Computed values

Within DFT-r2SCAN, Cu(OH)F [Pc] is found to have a largest atomic moment of 0.68 μB, a magnetisation of 0.00 T and a lead of parallel spins over the best other order of -31 meV per magnetic atom.
NiCuF6 [R-3] (element: Li) was studied in DFT-r2SCAN, where its mean voltage of filling it with Li equals 5.69 V and its capacity on filling it with Li equals 110 mAh/g.
ZnAu5Pm [P42/mmc] was studied in DFT-r2SCAN (remark: 4f levels left out), where its calculated band gap equals 0.00 eV.
CuLiS [P4/nmm] was studied in r2SCAN+rVV10, where its density equals 3.31 g/cm³, its energy above competing phases equals 239 meV/atom and its cohesive energy equals 3.57 eV/atom.
Within DFT-r2SCAN, Na3Ag2Cu(CN)6 [C2/m] is found to have a volume of 16.9 Å³ per atom.
Within r2SCAN+rVV10, Mn2CsPO [I4mm] is found to have a density of 4.72 g/cm³, an energy above competing phases of 140 meV/atom and a cohesive energy of 3.92 eV/atom.
Within DFT-r2SCAN, PbNi2Lu2 [Cmmm] is found to have a formation energy of -0.52 eV per atom.
vacancy-ordered double perovskite K2SeBr6 was studied in DFT-PBE, where its volume equals 34.0 Å³ per atom. In the lab, it shows a volume of 30.91 Å³/atom (diffraction).
FeLu2S4 [I41/amd] was studied in DFT-r2SCAN, where its formation energy equals -1.77 eV per atom.
Within DFT-r2SCAN, monoclinic CoSb2 is found to have a density of 8.34 g/cm³, an energy above competing phases of 36 meV/atom, a cohesive energy of 3.36 eV/atom and a states at Fermi level of 0.11 per eV per atom. Measurements on it find a density of 8.34 g/cm³ (300 K).
AuI2Br [P21/c] was studied in r2SCAN+D4, where its volume equals 36.6 Å³ per atom.
Within DFT-PBE, LaAlS3 [Pnma] is found to have a formation energy of -1.63 eV per atom.
Li3Si [P42/mnm] was studied in DFT-PBE, where its density equals 1.09 g/cm³, its energy above competing phases equals 86 meV/atom, its cohesive energy equals 2.52 eV/atom and its states at Fermi level equals 0.33 per eV per atom.
VCoO4 [Cc] (treated as non-magnetic) was studied in r2SCAN+U, where its formation energy equals -1.78 eV per atom.
MnBe2O4 [C2/m] was studied in r2SCAN+U, where its volume equals 8.3 Å³ per atom.
Within a learned potential, on a structure that the potential relaxed and DFT didn't, Li14Ge3O13 [C2] is found to have a volume by a learned potential, on a structure that it relaxed and DFT didn't of 9.56 Å³ per atom, a formation energy by a learned potential, on a structure that it relaxed and DFT didn't of -2.188 eV per atom and an energy above rivals by a learned potential, on a structure that it relaxed and DFT didn't of 76 meV per atom.
EuCuTeF [P4/nmm] was studied in r2SCAN+rVV10, where its formation energy equals -2.08 eV per atom.
Within DFT-r2SCAN, B4C [Cm] is found to have a calculated least direct gap of 3.48 eV. In the lab, B4C (R-3m) shows a band gap of 2.09 eV (optical measurements).
Within r2SCAN+D3, Mg(OH)Cl [P63mc] is found to have a volume of 12.5 Å³ per atom.
MnNaF3 [R3] was studied in DFT-r2SCAN, where its formation energy equals -2.92 eV per atom.
CoLiO2 [C2] was studied in DFT-HSE06, where its calculated least direct gap equals 1.70 eV.
Within DFT-r2SCAN, Tl2CuF4 [C2/m] is found to have a net magnetic moment of 0.00 μB per atom.
VFe2S4 [Cc] was studied in r2SCAN+rVV10, where its density equals 4.17 g/cm³, its energy above competing phases equals 50 meV/atom and its cohesive energy equals 4.63 eV/atom.
Within DFT-r2SCAN, Mo2Pa2O11 [P-1] is found to have a calculated least direct gap of 3.09 eV.